Cu₂CdGeS₂Te₂ (space group Fmm2) by PBEsol => volume 23.4 Å³ per atom
Mo₂Al (space group P3̄m1) by PBEsol => volume 15.1 Å³ per atom
Cs₂Rb₂AuIBr₂ (space group Cmmm) by PET-MAD-S 1.6+D3(BJ) (machine-learned potential) => volume 46.0 Å³ per atom
PdAuIn₂ (space group Fm3̄m) by OFR2 => volume 18.3 Å³ per atom
PbSe2 (space group I4/mcm) by HSE06 => volume 27.1 Å³ per atom
TiNi₂Al₉ (space group P1̄) by PBEsol => volume 14.6 Å³ per atom
MnSiO₃ (space group R3̄), +1.6% biaxial strain in the (0001) plane by MACE-MPA-0 (machine-learned potential) => volume 10.2 Å³ per atom; vs experiment: unstrained MnSiO3 (P-1): volume 11.50 Å³/atom (diffraction)
cubic perovskite CsMgCl₃ by B3PW91 => volume 26.6 Å³ per atom
SnS2 (space group I4/mcm) by HSE06 => volume 22.5 Å³ per atom
hcp Cu by TM => volume 11.3 Å³ per atom; vs experiment: Cu (Fm-3m): volume 11.81 Å³/atom (diffraction)
Al4PAs2Sb (space group R3m), +2% uniaxial strain along [0001] by r2SCAN => volume 24.1 Å³ per atom
hexagonal Ni₃Sn by SOGGA => volume 12.3 Å³ per atom; vs experiment: volume 12.89 Å³/atom (diffraction)
Te₃SeO₈ (space group Ama2) by HSE06+D3(BJ) => volume 15.3 Å³ per atom; vs experiment: Te3SeO8 (P-1): volume 14.64 Å³/atom (diffraction)
LiCa₂NTe (space group P4/mmm) by PBEsol => volume 19.8 Å³ per atom
Li₄NCl (space group R3̄m), -0.5% biaxial strain in the (0001) plane by PET-OMat-S (machine-learned potential) => volume 12.6 Å³ per atom
zinc-blende MgO by PBEsol => volume 12.0 Å³ per atom; vs experiment: MgO (Fm-3m): volume 9.28 Å³/atom (77 K, diffraction)